## Cu3PTe4 (space group P-43m)
LDA results
DOS within ~0.2 eV of EF: 0.427 states/eV per atom

## tetragonal FeCoS2 (space group P-4m2, tetragonal)
rVV10 results
DOS within ~0.2 eV of EF: 0.455 states/eV per atom
Fermi-surface average of vF: 3.565 10⁵ m/s
Hill-averaged shear modulus GH: 32.88 GPa
Young's modulus (Voigt–Reuss–Hill average): 82.38 GPa
elastic constant C11: 180.2 GPa
elastic constant C12: 80.06 GPa

## orthorhombic Au3Ag4 (space group Immm, orthorhombic)
HSE06 results
DOS within ~0.2 eV of EF: 0.205 states/eV per atom

## tetragonal Rh5Cu (space group P4/mmm, tetragonal), pressurized to 4 GPa
WC results
DOS within ~0.2 eV of EF: 1.286 states/eV per atom

## cubic VIr3 (space group Pm-3m, cubic)
r2SCAN results
DOS within ~0.2 eV of EF: 0.484 states/eV per atom
Fermi-surface average of vF: 5.198 10⁵ m/s

## tetragonal MgCdCu (space group P4/nmm, tetragonal)
rVV10 results
DOS within ~0.2 eV of EF: 0.260 states/eV per atom

## monoclinic Ta2Nb2CN (space group Pm, monoclinic)
r2SCAN results
DOS within ~0.2 eV of EF: 0.394 states/eV per atom
direction-averaged ωp: 5.304 eV
product of resistivity and electron mean free path, averaged over directions: 11.03 10⁻¹⁶ Ω m²

## LaRhGa5 (space group P4/mmm)
HSE06 results
DOS within ~0.2 eV of EF: 0.275 states/eV per atom

## CaPdCuGa2 (space group I-4m2)
LDA results
remark: doubtful: it relaxed to a cell whose proportions differ from the given one's by over 8%
DOS within ~0.2 eV of EF: 0.508 states/eV per atom

## B19 TiAu (space group Pmma)
AM05 results
DOS within ~0.2 eV of EF: 1.087 states/eV per atom
Fermi-surface average of vF: 2.909 10⁵ m/s
spin polarization P close to the Fermi level: 9.17 %
largest local spin magnetic moment μ_spin: 0.401 μ_B
measured: ordered moment = 0.15 μB (for Ti, at 2 K, by neutron diffraction, on a polycrystal)

## cubic CuInGe (space group F-43m, cubic), at the lattice parameters of LiInGe
r2SCAN results
DOS within ~0.2 eV of EF: 0.245 states/eV per atom
Fermi-surface average of vF: 9.240 10⁵ m/s

## tetragonal BiTeO (space group I4/mmm, tetragonal)
PBEsol results
DOS within ~0.2 eV of EF: 0.144 states/eV per atom
Hill-averaged shear modulus GH: 14.31 GPa
Young's modulus (Voigt–Reuss–Hill average): 40.20 GPa
elastic constant C11: 103.7 GPa
elastic constant C12: 69.98 GPa
elastic constant C13: 46.44 GPa